We ran r2SCAN on monoclinic basic lead chromate (C2/m, no. 12) and found that its r²SCAN bandgap excluding SOC is 1.92 eV. Experiment gives Pb2CrO5 (C2/m) a band gap of 2.2 eV (film, spectral photoconductivity).

We ran r2SCAN on orthorhombic CsAuPo (Pmma, no. 51) and found that its r²SCAN bandgap excluding SOC is 1.32 eV.

When K3ScP2 (Ibam) is calculated with r2SCAN, the r²SCAN bandgap excluding SOC is 1.57 eV.

When orthorhombic C$_4$H$_6$ClN$_3$O$_5$ (Pca2$_1$, no. 29) is calculated with r2SCAN, the r²SCAN bandgap excluding SOC is 3.88 eV.

When monoclinic Si$_2$O$_3$(OH)$_2$ (C2, no. 5) is calculated with r2SCAN, the r²SCAN bandgap excluding SOC is 6.37 eV.

We ran r2SCAN on BaCuAs (P213) and found that its r²SCAN bandgap excluding SOC is 0.99 eV.

We ran r2SCAN on monoclinic TiSeO$_3$F$_2$ (P2$_1$/c, no. 14) and found that its r²SCAN bandgap excluding SOC is 3.37 eV.

When Ga2TeSeS (Cc) is calculated with r2SCAN, the r²SCAN bandgap excluding SOC is 0.74 eV.

We ran r2SCAN on La4CoCl5 (C2/m) and found that its r²SCAN bandgap excluding SOC is 0.20 eV.

When orthorhombic C$_5$H$_6$OS (P2$_1$2$_1$2$_1$, no. 19) is calculated with r2SCAN, the r²SCAN bandgap excluding SOC is 3.69 eV.

When CaZn2(BO3)2 (P-3) is calculated with r2SCAN, the r²SCAN bandgap excluding SOC is 3.92 eV.

When triclinic C$_{14}$H$_{15}$N$_3$O$_4$ (P$\bar{1}$, no. 2) is calculated with r2SCAN, the r²SCAN bandgap excluding SOC is 1.96 eV.

We ran r2SCAN on YBiO4 (P21/c) and found that its r²SCAN bandgap excluding SOC is 1.39 eV.

We ran r2SCAN on orthorhombic Na$_5$SbS$_4$Cl$_2$ (Amm2, no. 38) and found that its r²SCAN bandgap excluding SOC is 2.64 eV.

We ran r2SCAN on trigonal Cu$_2$CoGaO$_4$ (P$\bar{3}$m1, no. 164) and found that its r²SCAN bandgap excluding SOC is 1.27 eV.

We ran r2SCAN on triclinic BaWN$_3$ (P1, no. 1) and found that its r²SCAN bandgap excluding SOC is 1.14 eV.

We ran r2SCAN on Ca3PbF2 (Cmcm) and found that its r²SCAN bandgap excluding SOC is 1.23 eV.

When triclinic AgTeS (P1, no. 1) is calculated with r2SCAN, the r²SCAN bandgap excluding SOC is 0.42 eV.

We ran r2SCAN on orthorhombic HgZnTe$_2$ (Pmn2$_1$, no. 31) and found that its r²SCAN bandgap excluding SOC is 0.52 eV.

We ran r2SCAN on rhombohedral BiAlO$_3$ (R$\bar{3}$c, no. 167) and found that its r²SCAN bandgap excluding SOC is 2.98 eV.

When Pd2OCl2 (I41/amd) is calculated with r2SCAN, the r²SCAN bandgap excluding SOC is 1.04 eV.

We ran r2SCAN on SnO2 (I4/m) and found that its r²SCAN bandgap excluding SOC is 2.62 eV. Experiment gives SnO2 (P42/mnm) a band gap of 3.6 eV (bulk).

We ran r2SCAN on triclinic C$_{10}$H$_{16}$Li$_4$N$_2$O$_{10}$ (P$\bar{1}$, no. 2) and found that its r²SCAN bandgap excluding SOC is 4.87 eV.

When rhombohedral K$_2$CaGeCl$_6$ (R3, no. 146) is calculated with r2SCAN, the r²SCAN bandgap excluding SOC is 4.17 eV.